Computed values

Compound & Symmetry & System & Functional & Remark & Result & observed \\
\hline
YV$_2$Sn$_2$ & I4/mmm, no. 139 & - & HSE06 & doubtful: the cell is unstable against strain in DFT & single-crystal elastic constant C44 48.29 GPa; isotropic Poisson ratio (VRH) 0.334 & - \\
Pd4Se & P-421c & +1.2% uniaxial strain along [001] & PBEsol & - & average DOS within approximately ±0.2 eV of the Fermi level 0.456 states/eV per atom; strain energy per atom 0.583 meV per atom; σ (uniaxial, tension positive) 0.969 GPa & - \\
AgZnF3 & Pm-3m & on the lattice of KZnF3 & r2SCAN & - & nearest-neighbor distance averaged over all atoms 2.191 Å; average Ag-site bond length (12 nearest neighbors) 2.861 Å & - \\
WMoN & P4/nmm, no. 129 & - & HSE06 & - & average DOS within approximately ±0.2 eV of the Fermi level 0.311 states/eV per atom & - \\
1T-VSe2 & P-3m1 & +1% uniaxial strain along [0001] & rVV10 & without LO-TO splitting & highest optical phonon frequency at Γ 310 1/cm & - \\
TiV2Cr & P4/mmm & - & PBEsol & - & frequency of the lowest Γ-point optical mode (negative values denote imaginary frequencies) 102.4 1/cm & - \\
CsRbK$_2$I$_4$ & P2/m, no. 10 & - & r2SCAN & - & frequency of the lowest Γ-point optical mode (negative values denote imaginary frequencies) 25.44 1/cm & - \\
NbSi$_2$C$_3$ & I$\bar{4}$m2, no. 119 & - & SCAN & - & average DOS within approximately ±0.2 eV of the Fermi level 0.444 states/eV per atom & - \\
4H-zinc monosulfide & P6$_3$mc, no. 186 & - & BLYP+D3 & - & calculated energy gap 2.44 eV & band gap 3.85 eV (4H) \\
FrRuF$_6$ & R$\bar{3}$m, no. 166 & - & HSE03 & doubtful & m$_h$* (harmonic average over directions) 8.861 m_0 & - \\
YZr$_2$Rh$_3$ & P4/mmm, no. 123 & - & r2SCAN & - & average volume per atom 18.6 A^3/atom & - \\
Sc$_2$In$_2$AlN$_5$ & R$\bar{3}$m, no. 166 & - & PBEsol & without LO-TO splitting & highest optical phonon frequency at Γ 660 1/cm & - \\
ZrSi2C3 & Imm2 & +3% uniaxial strain along [010] & vdW-DF & - & average volume per atom 12.8 A^3/atom & - \\
OsTlCl$_6$ & R$\bar{3}$m, no. 166 & - & AM05 & doubtful: it includes the strain energy of another functional's geometry & ΔE$_f$ -0.51 eV atom⁻¹ & - \\
KAuC$_2$ & P4$_2$/mmc, no. 131 & -1.2% biaxial strain in the (001) plane & r2SCAN & - & static k value 8.4 & - \\
LaRhAs & I4$_1$md, no. 109 & -2.25% biaxial strain in the (001) plane & PET-OMat-S (machine-learned potential) & - & average volume per atom 22.0 A^3/atom & unstrained LaRhAs (I41md): volume 21.84 Å³/atom (diffraction) \\